CoCr2O4 (Fd-3m): calculated and measured properties

Volume
- calculated, MACE-MPA-0 (machine-learned potential): 10.73 Å³/atom
- calculated, rigid-ion Morse (force field): 10.53 Å³/atom
- expt.: 10.34 Å³/atom (diffraction)